| Crystal | Space group | Case | experiment | Theory | Remark | Result |
|---|---|---|---|---|---|---|
| Zr2CuSe4 | Fd-3m | - | - | GFN1-xTB (tight binding) | - | DOS within ~0.4 eV of E_F 0.864 states/eV per atom; Voigt–Reuss–Hill shear modulus 22.24 GPa; Hill Young's modulus E_H 60.34 GPa; elastic constant C11 94.35 GPa; elastic constant C12 57.94 GPa; elastic constant C44 25.43 GPa |
| Rh (metallic rhodium) | Fm-3m | - | volume 13.75 Å³/atom (diffraction) | CHGNet 0.3.0 (machine-learned potential) | - | cell volume per atom 14 A^3/atom |
| In2GaAlS5O | Cm | -3.6% uniaxial deformation along [010], cell otherwise fixed | - | PBEsol | doubtful | m_h* (harmonic average over directions) 0.599 m_0 |
| NaCuSe | P4/nmm | under uniaxial strain of -2.4% in the [110] direction | - | PET-MAD-S 1.6 (machine-learned potential) | - | E(ε) − E(0) 1.645 meV per atom; σ_uniaxial (tensile > 0) -1.220 GPa |
| TaWMo2P4 | Amm2 | +1% biaxial strain in the (001) plane | - | r2SCAN | - | maximum first-shell P–neighbour separation r_max 2.519 angstrom; ε_⊥ (normal to the (001) plane) -0.783 % |
| Sr2Y2CP2 | P-6m2 | - | - | PBEsol | - | K_0 58 GPa |
| CaPbTi2O5Se | Amm2 | - | - | r2SCAN | - | formation energy -2.6 eV/atom |
| alpha-SnO | P4/nmm | - | formation enthalpy -281 kJ/mol (298 K) | rev-vdW-DF2 | - | formation energy -1.5 eV/atom |